Simulation summary

With DFT (PBE), we obtain for Ga3AlO6 in R3 ((0001) biaxial strain, ε∥ = +3%, ε⊥ = 0) a hole mass (harmonic mean over directions) of 1.732 m_e, an energy relative to the unstrained cell of 26.26 meV/atom and a mean in-plane stress, positive in tension of 13.87 GPa. With PW91, we obtain for CoPdCu in P-3m1 (-0.75% (0001) biaxial strain) a density of states within about 0.2 eV of the Fermi level of 0.909 states/eV per atom, a spin polarisation near the Fermi level of -60.57 % and a largest spin moment on one atom of 1.762 μB. Calculations on Ba3Sc2O6 in I4/mmm with MACE-MPA-0 (machine-learned potential) yield a shear modulus (Hill average) of 42.83 GPa, a Young's modulus (Hill average) of 111.6 GPa, an elastic constant C11 of 138.0 GPa, an elastic constant C12 of 89.55 GPa, an elastic constant C13 of 58.81 GPa and an elastic constant C33 of 158.2 GPa. With PET-MAD-S 1.6 (machine-learned potential), we obtain for Cs2LiLaCl6 in P4/mmm (-2% (001) biaxial strain) a volume of 30.4 Å³ per atom. Calculations on LaIr3Ge2 in P6/mmm (uniaxial ε_[1-100] = +3%, ε⊥ = 0) with AM05 yield a calculated band gap of 0.00 eV. With DFT (PBE), we obtain for Sr2ZrMnO6 in P4/mmm (remark: not the ground state) a density of 5.308 g/cm³, a mean distance to the nearest neighbour of 2.117 Å, a lattice constant a of 4.057 Å, a lattice constant c of 7.932 Å and a mean distance from the Mn site to its 6 nearest neighbours of 1.971 Å. In experiments on unstrained Sb (hexagonal, R-3m), the density is 6.69 g/cm³ (293 K). In experiments on unstrained Sb (rhombohedral, R-3m), a = 4.308 Å (hexagonal axes). With DFT (PBE), we obtain for gray antimony (Sb) (+2.4% (0001) biaxial strain) a lattice constant a of 4.482 Å, a lattice constant c of 11.21 Å, a density of 6.222 g/cm³, a mean distance to the nearest neighbour of 2.985 Å, a shortest distance from Sb to its first shell of neighbours of 2.985 Å and a longest distance from Sb to its first shell of neighbours of 2.985 Å. With DFT (PBEsol), we obtain for CoHf2 in Fm-3m (remark: without LO-TO splitting) a highest zone-center phonon of 211 cm⁻¹. With r2SCAN meta-GGA, we obtain for Sn3Ge3Si6N16 in P1 (-2.25% biaxial strain in the (010) plane, other dimensions held) an electron effective mass of 0.37 electron masses. Calculations on V4ZnPbC2 in P-6m2 with MACE-MPA-0 (machine-learned potential) yield a formation energy of -0.26 eV per atom. With r2SCAN meta-GGA, we obtain for PtPd2IrSi4 in Pm a calculated band gap of 0.00 eV. Calculations on Cd2Mg6S5Se3 in P3m1 (+3% (0001) biaxial strain) with mBJ yield an electron effective mass of 0.36 electron masses. Calculations on Pb3Se2Te in C2/m (+2% (001) biaxial strain) with DFT-LDA yield a lattice constant a of 19.37 Å, a lattice constant b of 4.440 Å, a lattice constant c of 8.587 Å, a density of 8.436 g/cm³, a mean distance to the nearest neighbour of 3.054 Å and a shortest distance from Te to its first shell of neighbours of 3.169 Å. Calculations on Rb4CuPBr3 in P-6m2 (P = 2 GPa) with HSE06 hybrid DFT yield a calculated band gap of 0.00 eV. Calculations on In3Ga2AlP6 in Cm with PBE+D3 (remark: doubtful: it includes the strain energy of another functional's geometry) yield a formation energy of -0.35 eV per atom. Calculations on YSi2TaO8 in I-4m2 (+1% axial strain in the [100] direction) with SevenNet-l3i5 (machine-learned potential) yield a volume of 11.4 Å³ per atom. Calculations on Al2BAs3 in P3m1 with DFT (PBE) yield a calculated smallest direct gap of 0.320 eV. Calculations on AgBiO2 in P4mm with HSEsol yield a calculated band gap of 0.99 eV. Calculations on Co2CuIn in P3m1 (in the Co2CuAl lattice) with LAK yield a magnetic moment of 0.90 μB per atom. Calculations on W3Ge2Si4 in Cm (P = 2 GPa) with r2SCAN meta-GGA yield a longest distance from Si to its first shell of neighbours of 2.699 Å and a change in volume of -0.899 %. Calculations on Ta2MoLi in Fm-3m with DFT (PBEsol) (remark: without LO-TO splitting) yield a highest zone-center phonon of 460 cm⁻¹. With PBE+D3(BJ), we obtain for Re2SeTe3 in P3m1 (at 6 GPa) a volume of 20.3 Å³ per atom. With PBE+D3(BJ), we obtain for TaSe2 in P63/mmc (P = 4 GPa) a change in volume of -6.633 %. Calculations on IrCoAl2 in Fm-3m with r2SCAN meta-GGA yield a formation energy of -0.79 eV per atom. With DFT (PBE), we obtain for GaC6 in P6/mmm a formation energy of 0.11 eV per atom. When BN (P63mc) is measured, the bulk modulus is 400 GPa (wurtzite, 300 K). Calculations on w-BN with MACE-MPA-0+D3(BJ) (machine-learned potential) yield a bulk modulus of 432 GPa. Calculations on Si7Ge in P-43m (-1.2% biaxial strain in the (001) plane) with r2SCAN meta-GGA yield a density of 2.782 g/cm³, a mean distance to the nearest neighbour of 2.350 Å, a shortest distance from Ge to its first shell of neighbours of 2.378 Å, a longest distance from Ge to its first shell of neighbours of 2.378 Å and a strain normal to the (001) plane of 0.870 %. With PET-OMat-S (machine-learned potential), we obtain for HfZr3O8 in C222 a lowest optical phonon at the zone centre (negative if imaginary) of 118.7 cm⁻¹. With r2SCAN+rVV10, we obtain for WMo3S4Se4 in P3m1 (+2% (0001) biaxial strain) a calculated band gap of 0.25 eV. Calculations on γ-TiAl in P4/mmm with DFT (PBE) yield a volume of 16.2 Å³ per atom. As measured, unstrained Ba2ZrO4 (I4/mmm) has a volume of 17.16 Å³/atom (diffraction). With DFT (PBE), we obtain for Ruddlesden-Popper Ba2ZrO4 in I4/mmm (-1.5% axial strain in the [110] direction) a volume of 17.2 Å³ per atom. With DFT (PBE), we obtain for full-Heusler VMn2Si a magnetic moment of 0.21 μB per atom.